First-principles data

When SnAuMg2 in P4/mmm is calculated with DFT-HSE06, the computed band gap is 0.00 eV.
When the (11-20) surface of CuCoRu2 in P-6m2 (6.5 Å film) is calculated with DFT-PBEsol, the computed band gap is 0.00 eV.
When the (101) surface of AgY5 in P4/mmm (13.6 Å film) is calculated with HISS, the computed band gap is 0.00 eV.
When Sn2TaS3Te2Se in Cm is calculated with HSE06+D3(BJ), the computed band gap is 0.00 eV.
When the (100) surface of Zn5Pd6Fe in C2/m (6.5 Å film) is calculated with DFT-PBEsol, the computed band gap is 0.00 eV.
When BiHgBaNa in F-43m is calculated with mBEEF, the computed band gap is 0.85 eV.
When the (10-10) surface of Pd6Ge2Sb in P-62m (18.5 Å film) is calculated with r2SCAN+SOC, the computed band gap is 0.00 eV.
We ran DD-PBE0 on Li2BaCaP2 in C2/m and found that its computed band gap is 1.19 eV.
When the (0001) surface of Al4Ag3 in R-3m (15.2 Å film) is calculated with v2-sregTM, the computed band gap is 0.00 eV.
We ran DFT-r2SCAN on the (010) surface of MoNb5 in Cmmm (20.5 Å film) and found that its computed band gap is 0.00 eV.
When the (010) surface of Tl2Cu2HfSe4 in C2/m (3.8 Å film) is calculated with DFT-r2SCAN, the computed band gap is 1.39 eV.
When HfYN2 in R-3m is calculated with optB88-vdW, the computed band gap is 0.00 eV.
When the (100) surface of Sn2Au3Sr in C2/m (8.3 Å film) is calculated with HISS, the computed band gap is 0.00 eV.
When ordered Sr0.5Ca0.5MgZnGe2 in C222 is calculated with DFT-PBEsol, the computed band gap is 0.00 eV.
When the (001) surface of SnBa2Te3 in C2/c (18.1 Å film) is calculated with HISS, the computed band gap is 2.22 eV.
When the (010) surface of CdGePAs in Cc (4.1 Å film) is calculated with HSEsol, the computed band gap is 1.64 eV.
When Cd2Hg3STe4 in Cm is calculated with DFT-HSE06, the computed band gap is 0.38 eV.
When cassiterite (SnO2) is calculated with vdW-DF-C09, the computed band gap is 0.79 eV. Experiment gives SnO2 (P42/mnm) a band gap of 3.6 eV (300 K, optical).
When the (100) surface of MnMg2Se3 in Imm2 (8.4 Å film) is calculated with HSE12 (remark: not the ground state), the computed band gap is 3.53 eV.
When Pt4Rh in I4/m is calculated with PBEsol+DMFT, the computed band gap is 0.00 eV.
When the (110) surface of NiPt2Fe2Mn in P4/mmm (7.6 Å film) is calculated with vdW-DF2 (remark: not the ground state), the computed band gap is 0.00 eV.
We ran v2-sregTM on the (110) surface of RhIr4 in I4/m (4.3 Å film) and found that its computed band gap is 0.00 eV.
We ran DFT-HSE06 on the (10-10) surface of CuPd in R-3m (9.3 Å film) and found that its computed band gap is 0.00 eV. In the lab, bulk CuPd (Pm-3m) shows a band gap of 0 eV (metallic, no gap).
We ran DFT-PBEsol on Fe2Se3 in R-3c and found that its computed band gap is 0.00 eV.